| compound | symmetry | system | theory | remark | result | experiment |
|---|---|---|---|---|---|---|
| tetragonal CaSr₄O₅ | #87 | - | HISS | - | calculated band gap 5.67 eV | - |
| Ti2SnN | P63/mmc | (11-20) surface, 4.7 Å film | HSE03 | doubtful: it includes the strain energy of another functional's geometry | surface energy 1.61 J/m^2 | - |
| rhombohedral Ni₄CaO₈ | #166 | Si_Ni defect (site 2 of 2), substitution level 1/8 | BEEF-vdW | - | energy of substitution -5.47 eV | - |
| orthorhombic Ga₂InPt₃La₃ | #38 | - | GGA-PBEsol | - | electronic density of states near the Fermi level (within about 0.4 eV) 0.626 states/eV per atom; VRH shear modulus G 34.37 GPa; E_VRH 92.45 GPa; Γ-point frequency of the computational cell's topmost phonon branch 174.7 cm⁻¹; Poisson's ratio (Voigt–Reuss–Hill average) 0.345; longitudinal wave velocity of the polycrystalline aggregate 3.689 km s⁻¹ | - |
| tetragonal distrontium iridium tetroxide | #139 | - | GGA-PBEsol | - | electronic density of states near the Fermi level (within about 0.4 eV) 0.424 states/eV per atom; spin polarization near the Fermi level -1.16 %; largest on-site spin moment 0.039 μB | Sr2IrO4 (tetragonal layered perovskite, I41/acd): ordered moment 0.36 μB (single crystal, for Ir, single-crystal neutron scattering) |
| hexagonal SnNi₂ | #194 | (101̄0) face, 11.0 Å thick | HSE | - | calculated band gap 0.00 eV | - |
| tetragonal In₂Ti₆N | #123 | Ga_In defect, substitution level 1/8 | HSE | - | electronic density of states near the Fermi level (within about 0.4 eV) 0.732 states/eV per atom | - |
| orthorhombic Zn₂NI | #62 | - | r2SCAN+D3(BJ)-ATM | - | V/N 19.5 Å3/atom | - |
| Rh7Al3 | C2/m | (100) surface, 12.8 Å film | r²SCAN | - | surface energy 2.27 J/m^2 | - |
| tetragonal Ga₂Ru₄Sc₃Hf₃ | #139 | - | PET-OMAD-S (machine-learned potential) | - | VRH shear modulus G 73.20 GPa; E_VRH 186.8 GPa; Γ-point frequency of the computational cell's topmost phonon branch 287.0 cm⁻¹; alloy formation enthalpy from the P4/mmm parent compounds Sc₃Ru₂Ga and Hf₃Ru₂Ga -45.02 meV/atom; Poisson's ratio (Voigt–Reuss–Hill average) 0.276; longitudinal wave velocity of the polycrystalline aggregate 4.870 km s⁻¹ | - |
| orthorhombic In₂PtSc | #63 | - | r²SCAN | - | electronic density of states near the Fermi level (within about 0.4 eV) 0.413 states/eV per atom | - |
| hexagonal Au₁₅Pt | #187 | neutral v_Au defect (site 5 of 5), supercell size: 32 atoms | BEEF-vdW | - | electronic density of states near the Fermi level (within about 0.4 eV) 0.324 states/eV per atom | - |
| MgAg8Sn2 | P-1 | neutral Ag vacancy (site 1 of 4), 33-atom cell | HSE | - | electronic density of states near the Fermi level (within about 0.4 eV) 0.246 states/eV per atom | - |
| Si6CGe5 | C222 | Ga substituting for Si (next to 1 C), 1 in 12 | r²SCAN | - | lattice parameter along the a axis 5.329 Å; b lattice parameter 16.09 Å; c-axis length 5.357 Å; avg. dopant–NN distance 2.093 Å; change in average atomic volume 0.668 % | - |
| Ca2Rh3P | R-3m | - | GGA-PBEsol | - | electronic density of states near the Fermi level (within about 0.4 eV) 0.505 states/eV per atom | - |
| trigonal Sn₇Ge₇Si₂ | #156 | neutral v_Ge defect (site 1 of 7), supercell size: 48 atoms | GGA-PBEsol | - | calculated HOMO-LUMO energy gap ΔEHL 0.000 eV | - |